compound  symmetry  case  method  K_0 [GPa]  experiment
Ta₅VPtSb  Pmm2  -  GGA-PBEsol  214  -
Ca₂SiO₄  I4/mmm  16 GPa  WC  239  Ca2SiO4 (P21/c) at ambient pressure: bulk modulus 103 GPa (powder)